* chalcopyrite ZnGeP2 (space group I-42d): BEEF-vdW, under hydrostatic pressure incompressibility 72 GPa; vs expt.: bulk modulus 79 GPa (energy-dispersive x-ray diffraction in a diamond anvil cell)
* L10 NbIr: optB88-vdW incompressibility 261 GPa; vs expt.: bulk modulus 301 GPa (CuAu type)
* NZP-type RbTi<sub>2</sub>(PO<sub>4</sub>)<sub>3</sub>: r²SCAN+rVV10 incompressibility 128 GPa; vs expt.: bulk modulus 104 GPa (R-3c, single crystal, high-pressure single-crystal XRD)
* C49 ZrSi<sub>2</sub>: r²SCAN+D3 incompressibility 135 GPa
* hcp Hf: PET-MAD, Reuss's bound at 300 K, on a structure that the potential relaxed and DFT didn't incompressibility 80 GPa; vs expt.: bulk modulus 108 GPa (298 K)
* K2Ca(CO3)2 (space group R-3m): vdW-DF-cx incompressibility 48 GPa; vs expt.: bulk modulus 48.8 GPa (single crystal, 298 K, single-crystal synchrotron XRD in helium to 6 GPa)
* CuH (space group P63mc): LDA incompressibility 141 GPa; vs expt.: bulk modulus 72.5 GPa (298 K, DAC XRD compression)
* B2 NiAl (space group Pm-3m): B3LYP incompressibility 158 GPa; vs expt.: bulk modulus 158 GPa
* tetragonal CaWO<sub>4</sub>: revPBE incompressibility 63 GPa; vs expt.: bulk modulus 78 GPa
* Rh (space group Fm-3m): AM05 incompressibility 299 GPa; vs expt.: bulk modulus 269 GPa
* andradite (Ca<sub>3</sub>Fe<sub>2</sub>Si<sub>3</sub>O<sub>12</sub>): optB88-vdW incompressibility 144 GPa; vs expt.: bulk modulus 157 GPa (andradite, garnet, single crystal, 298 K, adiabatic, 96 mol% andradite)
* 2H-SnS<sub>2</sub>: r²SCANh, Reuss's bound, as under hydrostatic pressure incompressibility 11 GPa; vs expt.: bulk modulus 27.9 GPa